First-principles data

At the HSE06 level, Y2Pd4SnSi3 (Amm2) shows a mean density of states in a window of roughly ±0.2 eV centred on E_F of 0.330 states/eV per atom. According to optPBE-vdW, Sr2Mg2SiGe (P4mm) has an atomic volume of 26 Å³ per atom. According to PET-OMat-S (machine-learned potential), AgFeSb (P4/nmm) has an atomic volume of 19 Å³ per atom. According to rMGGAC, 2H-WTe2 (under biaxial strain of +1.6% in the (0001) plane) has a calculated band-gap energy of 0.8 eV. Experimentally, WTe2 (Pmn21) has a band gap of 0.07 eV (nanostructure, 1 layer, micro-focus laser ARPES at 30-40 K). At the LDA level, Al5InAs6 (P-31m) (-3% uniaxial strain along [1-100], other dimensions held) shows a calculated band-gap energy of 0.0 eV. At the PBEsol level, ScGa2N3 (Cmc21) (remark: without LO-TO splitting) shows a highest Γ-point phonon frequency of 700 cm^-1. According to v2-sregTM, WGe2 (I4/mmm) (-0.5% [110] uniaxial strain) has a mean density of states in a window of roughly ±0.2 eV centred on E_F of 0.245 states/eV per atom and an average Fermi velocity of 4.485 10⁵ m/s. At the r2SCAN level, NbPd5Zn (P4/mmm) shows a calculated band-gap energy of 0.0 eV. According to r2SCAN+SOC, Ta2Ti3Ge (R-3m) has a mean density of states in a window of roughly ±0.2 eV centred on E_F of 1.216 states/eV per atom. According to r2SCAN, ScLa2Ga3 (P4/mmm) has an atomic volume of 24 Å³ per atom. At the PET-OMAD-S+D3(BJ) (machine-learned potential) level, AuCuGa2Te4 (I-42m) shows a lowest optical phonon frequency at Γ (imaginary shown as negative) of 28.39 cm^-1. At the Stillinger-Weber (force field) level, ordered Cd0.6Hg0.4Se (I-4m2) (+2% [100] uniaxial strain) shows an atomic volume of 28 Å³ per atom.